Computed values

crystal & space group & system & method & cell volume per atom [A^3/atom] & expt. \\
\hline
Zr₅CuPb₃ & P6₃/mcm & - & r²SCAN & 21.9 & - \\
alpha-hafnium & - & at 4.5 GPa & r²SCAN & 21.6 & Hf (P63/mmc) at ambient pressure: volume 22.38 Å³/atom (diffraction) \\
WVO4 & Cmmm & +1% biaxial strain in the (010) plane & PBE & 11.0 & - \\
ScYLu₂O₆ & R32 & at 3 GPa & PBE & 13.7 & - \\
half-Heusler TiPtGe & F4̄3m & +2.4% [001] uniaxial strain & LAK & 18.1 & - \\
W₄SeS₇ & Cm & - & PBE+D3(BJ) & 17.7 & - \\
NbMoN2 & P-3m1 & -3% uniaxial strain along [0001] & PBEsol & 10.0 & - \\
MnFeNi₂ & Imm2 & (001) plane strained biaxially by +1.5% & MACE-MPA-0 (machine-learned potential) & 11.8 & - \\
MgBi₂ & Cmcm & - & PET-OMat-S (machine-learned potential) & 28.5 & - \\
HgZnSSe & R3m & -2.4% [0001] uniaxial strain & PBEsol & 23.6 & - \\
bcc elemental silver & - & - & EAM (force field) & 17.7 & Ag (Fm-3m): volume 16.87 Å³/atom (diffraction) \\
cobalt distannide & I4/mcm & (001) plane strained biaxially by +3% & PBEsol & 18.5 & unstrained CoSn2 (I4/mcm): volume 18.42 Å³/atom (diffraction) \\
triple perovskite barium nickel niobate & - & - & PBE+U & 14.0 & - \\
GaSbSe₂Te & R3m & - & PBE+D3(BJ) & 25.3 & - \\
ScInAl₂O₆ & R3 & - & MACE-MPA-0 (machine-learned potential) & 10.3 & - \\
RbAg3O2 & P-3m1 & - & PBE & 25.7 & - \\